Calculated properties

Compound	Symmetry	System	Theory	Result	observed
AlIn$_2$P$_2$As	Cm	-	PET-MAD-S 1.6 (machine-learned potential)	formation energy -0.5 eV/atom	-
SnCdMg$_2$O$_4$	Imm2	-	SevenNet-0 (machine-learned potential)	volume 17 Å³/atom	-
GaAsO$_3$	R3m	-	LDA	mean electron effective mass 0.37 m_e	-
hcp Cu	P6$_3$/mmc	under biaxial strain of +3% in the (0001) plane	MACE-MPA-0 (machine-learned potential)	volume 13 Å³/atom	unstrained Cu (Fm-3m): volume 11.79 Å³/atom (293 K, diffraction)